Task: estimate the PBEsol result for a free-standing 2D crystal of CuGaSeTe (remark: doubtful).
Answer: WF 5.2 eV

Task: estimate the PBEsol result for cubic barium titanium oxide in Pm$\bar{3}$m, No. 221 ((111) in-plane biaxial strain of -1%).
Answer: strain energy E$_s$ 3.157 meV per atom and average of the two in-plane principal stresses (tension taken as positive) -4.199 GPa

Task: estimate the PBE result for NbTi3O8 in C2/m (remark: doubtful: the average over energy may be far from the value at the Fermi level itself, and can even change the other way).
Answer: density of electronic states g(E) within roughly 0.4 eV on either side of the Fermi level 0.356 states/eV per atom

Task: estimate the PBEsol result for Ti2TaWN4 in P3m1 (-3% biaxial strain in the (0001) plane).
Answer: cell volume per atom 9 A^3/atom

Q: What does SevenNet-l3i5 (machine-learned potential) give for ordered Sn$_{0.375}$Si$_{0.625}$ in Pm, No. 6?
A: The cell volume per atom is 26 A^3/atom.

Task: estimate the rev-vdW-DF2 result for Zr3Te4 in R-3m.
Answer: density of electronic states g(E) within roughly 0.2 eV on either side of the Fermi level 0.757 states/eV per atom

Task: estimate the MACE-MPA-0 (machine-learned potential) result for Ge3Si3N8 in Pm (-1% uniaxial strain along [001]).
Answer: cell volume per atom 12 A^3/atom

Q: What does PBE give for hcp Zn in P63/mmc?
A: The cell volume per atom is 15 A^3/atom.
As measured, it has a volume of 15.21 Å³/atom (diffraction).

Task: estimate the PBE result for Na2KAlF6 in Fm-3m.
Answer: heat of formation -3.0 eV atom⁻¹

Task: estimate the HSE06@PBE result for ordered Mg$_{0.25}$Cd$_{0.5}$Zn$_{0.25}$S in Cm, No. 8.
Answer: computed band gap E$_g$ 2.6 eV

Q: What does PBE give for TiMo$_3$Ge$_8$ in Pm, No. 6 (-3% axial strain in the [100] direction)?
A: The density of electronic states g(E) within roughly 0.4 eV on either side of the Fermi level is 0.371 states/eV per atom.

Q: What does PBE give for corundum-type indium sesquioxide in R$\bar{3}$c, No. 167?
A: The cell volume per atom is 13 A^3/atom.
In experiments on it, the volume is 12.61 Å³/atom (diffraction).

Q: What does PET-MAD-S 1.6 (machine-learned potential) give for Sc2Ru3Cu3C2 in Pmmm?
A: The wavenumber of the lowest-lying optical phonon at the Brillouin zone centre (negative if imaginary) is 62.54 cm⁻¹.

Task: estimate the rVV10 result for BiGe$_2$GaSe$_5$ in P3m1, No. 156.
Answer: calculated density 6.012 g/cm3, average nearest-neighbor distance ⟨d$_{NN}$⟩ 2.795 Å, a-axis length 4.034 Å, cell parameter along the c axis 16.05 Å and ⟨d⟩ from the Bi site to its 6 NNs 2.998 Å

Task: estimate the PBE result for ordered Cd$_2$Sn$_{0.5}$Si$_{0.5}$O$_4$ in F$\bar{4}$3m, No. 216.
Answer: wavenumber of the lowest-lying optical phonon at the Brillouin zone centre (negative if imaginary) 46.32 cm⁻¹

Task: estimate the MACE-MPA-0 (machine-learned potential) result for ZrTaC2 in R-3m (+1% uniaxial strain along [0001]).
Answer: cell volume per atom 12 A^3/atom